First-principles data

According to DFT (r2SCAN), a (101)-oriented surface of ditantalum silicide (I4/mcm, no. 140) (9.8 Å slab) has a work function φ of 4.0 eV.
According to DFT (PBE), a (11-20)-oriented surface of Zr-Al-Pb compound Zr4AlPb (P-6m2, no. 187) (7.5 Å slab) has a work function φ of 3.8 eV.
According to DFT (r2SCAN), the (100) surface of MnFe5 (P2/m) (9.6 Å film) (remark: doubtful) has a work function φ of 3.8 eV.
According to DFT (PBEsol), a (11-20)-oriented surface of GeSiCSn (P3m1, no. 156) (5.6 Å slab) has a work function φ of 5.0 eV.
At the DFT (LDA) level, the (11-20) surface of Nb3W2Mo (P3m1) (4.6 Å film) shows a work function φ of 4.7 eV.
According to DFT (r2SCAN), a (100)-oriented surface of calcium iron cobalt phosphide (CaFeCoP2) (I-4m2, no. 119) (7.6 Å slab) (remark: doubtful) has a work function φ of 4.2 eV.
According to DFT (PBEsol), a (100)-oriented surface of ordered W0.5Mo0.5 (Cmmm, no. 65) (6.3 Å slab) has a work function φ of 4.1 eV.
At the DFT (PBE) level, a slab model of the (010) surface of LiBC5 (approximately 12 Å in thickness, {10-10}-oriented in the parent hexagonal frame, silicon in place of the outermost carbon) shows a work function φ of 3.8 eV.
At the DFT (PBE) level, a slab model of the (100) surface of vanadium dioxide (approximately 11 Å thick, with Se on the outermost O sites) shows a work function φ of 5.1 eV.
According to DFT (PBE), the (110) surface of Co2FeAl (Fm-3m) (4.0 Å film) has a work function φ of 4.3 eV.
According to DFT (r2SCAN), a (110)-oriented surface of Co-Cu-Ti compound CoCu2Ti (P4mm, no. 99) (8.6 Å slab) has a work function φ of 4.6 eV.
According to RPBE, the (001) surface of VW2Si6 (Fmmm) (13.6 Å film) has a work function φ of 4.2 eV.
According to DFT (PBEsol), chlorine replacing selenium (next to 2 Ti and 1 Zr) in a sheet of ordered Zr0.5Ti0.5Se2 (substituted fraction x = 1/24) has a work function φ of 5.2 eV.
At the DFT (PBE) level, the (001) surface of FeMoSi2 (P21) (14.0 Å film) (remark: doubtful) shows a work function φ of 3.6 eV.
According to DFT (LDA), a (110)-oriented surface of niobium (9.2 Å slab) has a work function φ of 4.8 eV. When the (110) surface of Nb (Im-3m) is measured, the work function is 4.63 eV ((110) face).
According to DFT (PBE), a sheet of ZrTiTe4 has a work function φ of 4.9 eV.